Experimentally, TaRu (P4/mmm) has a volume of 15.79 Å³/atom (diffraction). Calculations on TaRu in Cmmm with r2SCAN+SOC yield a V/N of 15.7 Å³/atom.
With DFT-PBEsol, we obtain for YHfNb2Ge2 in P4mm a V/N of 19.1 Å³/atom.
Calculations on Sn4SiGe5 in R3m with PET-OMat-S (machine-learned potential) yield a V/N of 28.4 Å³/atom.
Calculations on Cd2I3Cl3 in C2 with PET-OMAD-S (machine-learned potential) yield a V/N of 41.3 Å³/atom.
With HSE12, we obtain for Ta4NbMo2 in Cmmm a V/N of 17.7 Å³/atom.
With WC, we obtain for La2Ru2Zn in Immm a V/N of 20.9 Å³/atom.
With AM05, we obtain for ScZr3N4 in Pm-3m a V/N of 11.7 Å³/atom.
With BLYP, we obtain for Sr2NiAl2Ga in P-6m2 a V/N of 26.4 Å³/atom.
In experiments on KNaZnO2 (P21/c), the volume is 15.13 Å³/atom (diffraction). Calculations on KNaZnO2 in C2/c with DFT-HSE06 yield a V/N of 15.1 Å³/atom.
Calculations on Rb2KTlI4 in P2/m (uniaxial strain ε = -1.2% along [100]) with DFT-PBEsol yield a V/N of 45.0 Å³/atom.
Calculations on MnTiNbAu in P4mm with DFT-HSE06 yield a V/N of 16.9 Å³/atom.
Calculations on Rb4SSe in P4/mmm (biaxially strained by +1% in the (001) plane) with HSE03+SOC yield a V/N of 42.1 Å³/atom.
With DFT-HSE06, we obtain for Rb4Pd2Se3S in Cm a V/N of 29.0 Å³/atom.
Calculations on Rh2ZnB2 in I4/mmm with HISS+SOC yield a V/N of 10.7 Å³/atom.
With DFT-r2SCAN, we obtain for La2Ni2AlSi in P4mm a V/N of 21.0 Å³/atom.
With r2SCAN+D3(BJ)-ATM, we obtain for BaO4I2 in Ccce a V/N of 20.8 Å³/atom.
Calculations on BaGd2O3 in P-3m1 with DFT-HSE06 (remark: not the ground state) yield a V/N of 16.5 Å³/atom.
Calculations on YNi2Zn4 in I4/mmm with WC yield a V/N of 14.0 Å³/atom.
With DFT-HSE06, we obtain for Ba2SrMoO6 in Fm-3m a V/N of 15.8 Å³/atom.
Experiment gives BaSn2 (P-3m1) a volume of 34.65 Å³/atom (293 K, diffraction). With HSEsol+SOC, we obtain for BaSn2 in P63/mmc a V/N of 34.6 Å³/atom.
With DFT-r2SCAN, we obtain for Sr2CoIrIn4 in Amm2 a V/N of 23.9 Å³/atom.
With DFT-HSE06, we obtain for WVRu6 in P-6m2 a V/N of 13.5 Å³/atom.
With HSE06+D3, we obtain for Sr2TeI2 in P-3m1 (biaxially strained by +1% in the (0001) plane) a V/N of 43.6 Å³/atom.
Calculations on Sr2BaAl in P4mm with DFT-r2SCAN yield a V/N of 45.6 Å³/atom.